Simulation summary

Q: What does r²SCAN give for Sc₃IrO₆ (space group #148)?
A: The κL along a at 300 K (BTE, r2SCAN) is 11.64 W m-1 K-1, the b-axis lattice thermal conductivity at 300 K from the Boltzmann transport equation with r2SCAN is 11.64 W m-1 K-1, the phonon thermal conductivity along the c axis at 300 K from r2SCAN Boltzmann transport calculations is 11.46 W m-1 K-1, the r2SCAN BTE mean free path Λ50 at 50% thermal conductivity accumulation at 300 K is 67.8 nm, the r2SCAN-BTE orientationally averaged lattice thermal conductivity at 300 K in the isotopically pure limit is 11.60 W m-1 K-1 and the four-phonon scattering rate of heat-carrying phonons normalized to their total rate at 300 K (Boltzmann equation, r2SCAN functional) is 2.4 %.

Task: estimate the r2SCAN+rVV10 result for AgCd₂AlS₄ (space group #121).
Answer: κL along a at 300 K (BTE, r2SCAN) 2.01 W m-1 K-1, b-axis lattice thermal conductivity at 300 K from the Boltzmann transport equation with r2SCAN 2.01 W m-1 K-1, phonon thermal conductivity along the c axis at 300 K from r2SCAN Boltzmann transport calculations 1.89 W m-1 K-1, r2SCAN BTE mean free path Λ50 at 50% thermal conductivity accumulation at 300 K 63.3 nm, r2SCAN-BTE orientationally averaged lattice thermal conductivity at 300 K in the isotopically pure limit 1.98 W m-1 K-1 and four-phonon scattering rate of heat-carrying phonons normalized to their total rate at 300 K (Boltzmann equation, r2SCAN functional) 32.2 %

Task: estimate the r²SCAN result for ScIn₃S₆ (space group #146).
Answer: κL along a at 300 K (BTE, r2SCAN) 2.60 W m-1 K-1, b-axis lattice thermal conductivity at 300 K from the Boltzmann transport equation with r2SCAN 2.60 W m-1 K-1, phonon thermal conductivity along the c axis at 300 K from r2SCAN Boltzmann transport calculations 3.10 W m-1 K-1, r2SCAN BTE mean free path Λ50 at 50% thermal conductivity accumulation at 300 K 55.6 nm, r2SCAN-BTE orientationally averaged lattice thermal conductivity at 300 K in the isotopically pure limit 2.77 W m-1 K-1 and four-phonon scattering rate of heat-carrying phonons normalized to their total rate at 300 K (Boltzmann equation, r2SCAN functional) 6.9 %

Task: estimate the r2SCAN+rVV10 result for K4HgP2 (space group R-3m).
Answer: κL along a at 300 K (BTE, r2SCAN) 1.48 W m-1 K-1, b-axis lattice thermal conductivity at 300 K from the Boltzmann transport equation with r2SCAN 1.48 W m-1 K-1, phonon thermal conductivity along the c axis at 300 K from r2SCAN Boltzmann transport calculations 1.45 W m-1 K-1, r2SCAN BTE mean free path Λ50 at 50% thermal conductivity accumulation at 300 K 30.3 nm, r2SCAN-BTE orientationally averaged lattice thermal conductivity at 300 K in the isotopically pure limit 1.47 W m-1 K-1 and four-phonon scattering rate of heat-carrying phonons normalized to their total rate at 300 K (Boltzmann equation, r2SCAN functional) 9.9 %

Task: estimate the r²SCAN result for CaAl₂O₄ (space group #227).
Answer: κL along a at 300 K (BTE, r2SCAN) 7.70 W m-1 K-1, b-axis lattice thermal conductivity at 300 K from the Boltzmann transport equation with r2SCAN 7.70 W m-1 K-1, phonon thermal conductivity along the c axis at 300 K from r2SCAN Boltzmann transport calculations 7.70 W m-1 K-1, r2SCAN BTE mean free path Λ50 at 50% thermal conductivity accumulation at 300 K 19.5 nm, r2SCAN-BTE orientationally averaged lattice thermal conductivity at 300 K in the isotopically pure limit 7.72 W m-1 K-1 and four-phonon scattering rate of heat-carrying phonons normalized to their total rate at 300 K (Boltzmann equation, r2SCAN functional) 3.0 %

Q: What does r²SCAN give for ilmenite-type NaNbO₃ (space group #148)?
A: The κL along a at 300 K (BTE, r2SCAN) is 6.10 W m-1 K-1, the b-axis lattice thermal conductivity at 300 K from the Boltzmann transport equation with r2SCAN is 6.10 W m-1 K-1, the phonon thermal conductivity along the c axis at 300 K from r2SCAN Boltzmann transport calculations is 2.85 W m-1 K-1, the r2SCAN BTE mean free path Λ50 at 50% thermal conductivity accumulation at 300 K is 22.7 nm, the r2SCAN-BTE orientationally averaged lattice thermal conductivity at 300 K in the isotopically pure limit is 5.02 W m-1 K-1 and the four-phonon scattering rate of heat-carrying phonons normalized to their total rate at 300 K (Boltzmann equation, r2SCAN functional) is 6.8 %.

Task: estimate the r²SCAN result for Ca₂La₂MgTi₃O₁₂ (space group #1).
Answer: κL along a at 300 K (BTE, r2SCAN) 2.60 W m-1 K-1, b-axis lattice thermal conductivity at 300 K from the Boltzmann transport equation with r2SCAN 2.42 W m-1 K-1, phonon thermal conductivity along the c axis at 300 K from r2SCAN Boltzmann transport calculations 2.32 W m-1 K-1, r2SCAN BTE mean free path Λ50 at 50% thermal conductivity accumulation at 300 K 13.0 nm, r2SCAN-BTE orientationally averaged lattice thermal conductivity at 300 K in the isotopically pure limit 2.45 W m-1 K-1 and four-phonon scattering rate of heat-carrying phonons normalized to their total rate at 300 K (Boltzmann equation, r2SCAN functional) 9.6 %

Experimentally, AgP2 (P21/c) has a thermal conductivity of 1.2 W/(m K) (polycrystal, 295 K, less the electrons' part, lattice part of the measured thermal conductivity).
Q: What does r²SCAN give for AgP2 (space group P21/c)?
A: The κL along a at 300 K (BTE, r2SCAN) is 1.14 W m-1 K-1, the b-axis lattice thermal conductivity at 300 K from the Boltzmann transport equation with r2SCAN is 1.10 W m-1 K-1, the phonon thermal conductivity along the c axis at 300 K from r2SCAN Boltzmann transport calculations is 1.57 W m-1 K-1, the r2SCAN BTE mean free path Λ50 at 50% thermal conductivity accumulation at 300 K is 17.1 nm, the r2SCAN-BTE orientationally averaged lattice thermal conductivity at 300 K in the isotopically pure limit is 1.21 W m-1 K-1 and the four-phonon scattering rate of heat-carrying phonons normalized to their total rate at 300 K (Boltzmann equation, r2SCAN functional) is 26.2 %.

Q: What does r²SCAN give for CdAlSbTe (space group #160)?
A: The κL along a at 300 K (BTE, r2SCAN) is 9.79 W m-1 K-1, the b-axis lattice thermal conductivity at 300 K from the Boltzmann transport equation with r2SCAN is 9.79 W m-1 K-1, the phonon thermal conductivity along the c axis at 300 K from r2SCAN Boltzmann transport calculations is 7.00 W m-1 K-1, the r2SCAN BTE mean free path Λ50 at 50% thermal conductivity accumulation at 300 K is 60.9 nm, the r2SCAN-BTE orientationally averaged lattice thermal conductivity at 300 K in the isotopically pure limit is 9.04 W m-1 K-1 and the four-phonon scattering rate of heat-carrying phonons normalized to their total rate at 300 K (Boltzmann equation, r2SCAN functional) is 20.0 %.

Task: estimate the r²SCAN result for Ca₃IrO₆ (space group #148) (remark: without scattering by spins).
Answer: κL along a at 300 K (BTE, r2SCAN) 7.72 W m-1 K-1, b-axis lattice thermal conductivity at 300 K from the Boltzmann transport equation with r2SCAN 7.72 W m-1 K-1, phonon thermal conductivity along the c axis at 300 K from r2SCAN Boltzmann transport calculations 7.08 W m-1 K-1, r2SCAN-BTE orientationally averaged lattice thermal conductivity at 300 K in the isotopically pure limit 7.53 W m-1 K-1 and highest principal lattice thermal conductivity (LTC) at 300 K from an r2SCAN phonon BTE calculation 7.72 W m-1 K-1

Q: What does r²SCAN give for Ag₂AlBSe₄ (space group #82)?
A: The κL along a at 300 K (BTE, r2SCAN) is 0.79 W m-1 K-1, the b-axis lattice thermal conductivity at 300 K from the Boltzmann transport equation with r2SCAN is 0.79 W m-1 K-1, the phonon thermal conductivity along the c axis at 300 K from r2SCAN Boltzmann transport calculations is 0.59 W m-1 K-1, the r2SCAN BTE mean free path Λ50 at 50% thermal conductivity accumulation at 300 K is 4.1 nm, the r2SCAN-BTE orientationally averaged lattice thermal conductivity at 300 K in the isotopically pure limit is 0.73 W m-1 K-1 and the four-phonon scattering rate of heat-carrying phonons normalized to their total rate at 300 K (Boltzmann equation, r2SCAN functional) is 26.5 %.

Q: What does r²SCAN give for InSiO₃ (space group #162)?
A: The κL along a at 300 K (BTE, r2SCAN) is 28.91 W m-1 K-1, the b-axis lattice thermal conductivity at 300 K from the Boltzmann transport equation with r2SCAN is 28.91 W m-1 K-1, the phonon thermal conductivity along the c axis at 300 K from r2SCAN Boltzmann transport calculations is 19.07 W m-1 K-1, the r2SCAN BTE mean free path Λ50 at 50% thermal conductivity accumulation at 300 K is 302.1 nm, the r2SCAN-BTE orientationally averaged lattice thermal conductivity at 300 K in the isotopically pure limit is 25.68 W m-1 K-1 and the four-phonon scattering rate of heat-carrying phonons normalized to their total rate at 300 K (Boltzmann equation, r2SCAN functional) is 3.5 %.

Q: What does r2SCAN+rVV10 give for CsYCdSe₃ (space group #63)?
A: The κL along a at 300 K (BTE, r2SCAN) is 2.10 W m-1 K-1, the b-axis lattice thermal conductivity at 300 K from the Boltzmann transport equation with r2SCAN is 0.69 W m-1 K-1, the phonon thermal conductivity along the c axis at 300 K from r2SCAN Boltzmann transport calculations is 1.45 W m-1 K-1, the r2SCAN BTE mean free path Λ50 at 50% thermal conductivity accumulation at 300 K is 10.9 nm, the r2SCAN-BTE orientationally averaged lattice thermal conductivity at 300 K in the isotopically pure limit is 1.43 W m-1 K-1 and the four-phonon scattering rate of heat-carrying phonons normalized to their total rate at 300 K (Boltzmann equation, r2SCAN functional) is 14.5 %.

When Al2SiO5 (P-1) is measured, the thermal conductivity is 14.16 W/(m K) (kyanite, 293 K) and the thermal conductivity is 14.1 W/(m K) (kyanite, 298 K, mean over directions, natural).
Task: estimate the r²SCAN result for kyanite (Al₂SiO₅) (space group #2).
Answer: κL along a at 300 K (BTE, r2SCAN) 24.40 W m-1 K-1, b-axis lattice thermal conductivity at 300 K from the Boltzmann transport equation with r2SCAN 21.96 W m-1 K-1, phonon thermal conductivity along the c axis at 300 K from r2SCAN Boltzmann transport calculations 24.09 W m-1 K-1, r2SCAN BTE mean free path Λ50 at 50% thermal conductivity accumulation at 300 K 85.5 nm, r2SCAN-BTE orientationally averaged lattice thermal conductivity at 300 K in the isotopically pure limit 23.47 W m-1 K-1 and four-phonon scattering rate of heat-carrying phonons normalized to their total rate at 300 K (Boltzmann equation, r2SCAN functional) 2.2 %

Q: What does r2SCAN+rVV10 give for AgIn₃Sb₂Te₂ (space group #115) (remark: without scattering by electrons)?
A: The κL along a at 300 K (BTE, r2SCAN) is 3.12 W m-1 K-1, the b-axis lattice thermal conductivity at 300 K from the Boltzmann transport equation with r2SCAN is 3.12 W m-1 K-1, the phonon thermal conductivity along the c axis at 300 K from r2SCAN Boltzmann transport calculations is 1.94 W m-1 K-1, the r2SCAN-BTE orientationally averaged lattice thermal conductivity at 300 K in the isotopically pure limit is 2.73 W m-1 K-1 and the highest principal lattice thermal conductivity (LTC) at 300 K from an r2SCAN phonon BTE calculation is 3.12 W m-1 K-1.

When GeTe (R3m) is measured, the thermal conductivity is 8 W/(m K) (300 K). When GeTe (rhombohedral, R3m) is measured, the thermal conductivity is 8 W/(m K) (300 K, total, p-type with high carrier concentration).
Q: What does r2SCAN+D4 give for GeTe (space group #63) (remark: without scattering by electrons)?
A: The κL along a at 300 K (BTE, r2SCAN) is 5.85 W m-1 K-1, the b-axis lattice thermal conductivity at 300 K from the Boltzmann transport equation with r2SCAN is 0.77 W m-1 K-1, the phonon thermal conductivity along the c axis at 300 K from r2SCAN Boltzmann transport calculations is 6.10 W m-1 K-1, the r2SCAN-BTE orientationally averaged lattice thermal conductivity at 300 K in the isotopically pure limit is 4.35 W m-1 K-1 and the highest principal lattice thermal conductivity (LTC) at 300 K from an r2SCAN phonon BTE calculation is 6.10 W m-1 K-1.